- NaIn2GaBr4 [P2/m, #10]: DFT-HSE06 theoretical lowest direct bandgap 1.882 eV
- Na3LuBr6 [R3]: DFT-r2SCAN theoretical lowest direct bandgap 5.255 eV
- Bi3AsSe6 [R3m]: AK13 theoretical lowest direct bandgap 0.706 eV
- MgO, uniaxially strained by +0.8% along [110]: GW (G₀W₀@r2SCAN) theoretical lowest direct bandgap 7.651 eV; vs experiment: unstrained MgO (Fm-3m): band gap = 7.8 eV
- CsLiPtF6 [P312, #149]: DFT-HSE06 theoretical lowest direct bandgap 5.150 eV
- NaC2O2 [C2/m, #12]: DFT-HSE06 theoretical lowest direct bandgap 3.780 eV
- CdZnAl4O8 [F-43m, #216]: CAM-B3LYP theoretical lowest direct bandgap 8.360 eV
- AlN [P4_2/mnm, #136], under an applied pressure of 12 GPa: DFT-HSE06 theoretical lowest direct bandgap 5.609 eV; vs experiment: AlN (F-43m): smallest direct gap = 5.93 eV (film, spectroscopic ellipsometry)
- Y2ZnGeO6 [R-3, #148]: LAK theoretical lowest direct bandgap 4.843 eV
- In2S3 [Imm2, #44], uniaxially strained by +2% along [100]: HSE12 theoretical lowest direct bandgap 2.265 eV; vs experiment: unstrained In2S3 (β, I41/amd): smallest direct gap = 2.0 eV (300 K, optical)
- InGaP2 [P3m1], -0.75% uniaxial strain along [1-100]: DFT-r2SCAN theoretical lowest direct bandgap 1.016 eV; vs experiment: unstrained Ga0.5In0.5P (alloy, F-43m): band gap = 1.98 eV
- PbSi5 [C2/m, #12], (001) in-plane biaxial strain of +2.4%, no out-of-plane cell relaxation: B3PW91 theoretical lowest direct bandgap 1.066 eV
- CsAcTeSe [R3m, #160], uniaxially strained by -1% along [11-20]: rMGGAC theoretical lowest direct bandgap 2.953 eV
- Sc2SiGeTe6 [R3, #146]: rev-vdW-DF2 theoretical lowest direct bandgap 0.958 eV
- wurtzite GaAs [P6_3mc, #186], (11-20) plane strained biaxially by -1.5%: MS2 theoretical lowest direct bandgap 0.869 eV; vs experiment: unstrained GaAs (cubic, F-43m): band gap = 1.4 eV (298 K)
- Al2S2Se [Cc, #9], using the Ga2S2Se cell parameters: HISS+SOC theoretical lowest direct bandgap 4.564 eV
- Sc2InGaN4 [C2/m, #12]: DFT-r2SCAN theoretical lowest direct bandgap 2.239 eV
- zinc-blende MgSe, (110) in-plane biaxial strain of -2.25%, no out-of-plane cell relaxation: DFT-r2SCAN theoretical lowest direct bandgap 3.482 eV; vs experiment: unstrained MgSe (zinc blende, F-43m): band gap = 4.05 eV (300 K)
- ZnCd3SSe2Te [Cm, #8], uniaxially strained by +2% along [010]: GLLB-SC theoretical lowest direct bandgap 1.263 eV
- rhombohedral BaTiO3, (0001) in-plane biaxial strain of +2.4%, no out-of-plane cell relaxation: r2SCAN+rVV10 theoretical lowest direct bandgap 3.382 eV; vs experiment: unstrained BaTiO3 (tetragonal, P4mm): smallest direct gap = 3.05 eV (single crystal, 298 K, from k^2 extrapolation, optical absorption edge)
- CuAlTe2 [I-42d], -1.6% biaxial strain in the (001) plane: DFT-r2SCAN theoretical lowest direct bandgap 1.736 eV; vs experiment: unstrained CuAlTe2 (I-42d): band gap = 2.06 eV
- SbTeCl [C2/m]: mBJ theoretical lowest direct bandgap 1.459 eV
- FeAsTe [P21/c]: WC theoretical lowest direct bandgap 0.828 eV
- CdI2-type GeI2 [P-3m1, #164], (0001) plane strained biaxially by +0.75%: DFT-HSE06 theoretical lowest direct bandgap 2.615 eV; vs experiment: unstrained GeI2 (P-3m1): band gap = 2.59 eV (optical measurement)